LTO La2NiO4 by DFT-PBEsol -> cell parameter a 5.302 angstrom, unit cell dimension b 12.77 angstrom, length of lattice vector c 5.355 angstrom, ρ 7.339 g/cm³, average nearest-neighbor distance 2.136 angstrom, distance from oxygen to the closest atom in its first coordination shell 1.885 angstrom [measured: a = 5.45, b = 12.512, c = 5.527 Å (diffraction, on the paper's own axes); La2NiO4 (Fmmm): density = 7.02 g/cm³ (powder, 298 K, from literature cell parameters, X-ray density)]